First-principles data

InAlO₃ (Pm3̄m, No. 221) was studied in r²SCAN, where its enthalpy of formation equals -2.14 eV per atom.

M'-dysprosium tantalate (biaxially strained by -1% in the (010) plane) was studied in PBEsol, where its cell length a equals 5.068 Å, its unit cell dimension b equals 5.490 Å, its c-axis lattice parameter equals 5.249 Å, its theoretical density equals 9.335 g/cm³, its average nearest-neighbor distance equals 1.974 Å and its min. Dy–1NN distance equals 2.255 Å. In the lab, DyTaO4 (P2/c) shows a = 5.14 Å (on the paper's own axes).

SnSi4C5 (P3m1) (+2.25% shear strain between [1-100] and [11-20]) was studied in GFN1-xTB (tight binding) (remark: doubtful), where its electron effective mass equals 0.58 m₀.

A 2D form of MoSeTe (biaxial in-plane strain ε = +3%) was studied in RPBE, where its E_strain equals 20.23 meV/atom and its average in-plane stress (tensile positive) equals 2.914 N/m.

YbZrS₂F₂ (P4mm, No. 99) (lattice parameters set to EuZrS₂F₂ values) was studied in PBEsol (remark: 4f levels left out), where its calculated bandgap equals 0.00 eV.

Ba2TiO4 (I4/mmm) was studied in PBEsol, where its elastic stiffness c33 equals 185.5 GPa and its elastic stiffness c44 equals 43.67 GPa.

magnesium germanium nitride (P3m1, No. 156) (shear strain of +6.75% between the [11̄00] and [0001] directions) was studied in PET-MAD-S 1.6+D3(BJ) (machine-learned potential) (remark: without LO-TO splitting), where its maximum zone-center phonon frequency (no LO-TO splitting) equals 858 cm-1.

halite (sodium chloride) was studied in MACE-MPA-0 (machine-learned potential) (remark: without LO-TO splitting), where its maximum zone-center phonon frequency (no LO-TO splitting) equals 146 cm-1. Measurements on NaCl (Fm-3m) find a highest zone-centre phonon of 164 cm⁻¹ (film, far-infrared transmission).

Li₆CdTl₅ (P3m1, No. 156) was studied in SevenNet-0 (machine-learned potential) (remark: without LO-TO splitting), where its maximum zone-center phonon frequency (no LO-TO splitting) equals 269 cm-1.

Within r2SCAN+rVV10, AgAl3 (Pm-3m) is found to have a mean atomic volume of 16.3 Å^3/atom.

Mg₂TiGeO₆ (R3, No. 146) (biaxially strained by -3% in the (0001) plane) was studied in PET-OMAD-S (machine-learned potential), where its mean atomic volume equals 9.6 Å^3/atom.

Within PW91, Mo₂S₃Se (P3m1, No. 156) (uniaxial strain ε = +3.6% along [11̄00]) is found to have a calculated lowest direct band-gap energy E_dir of 1.136 eV.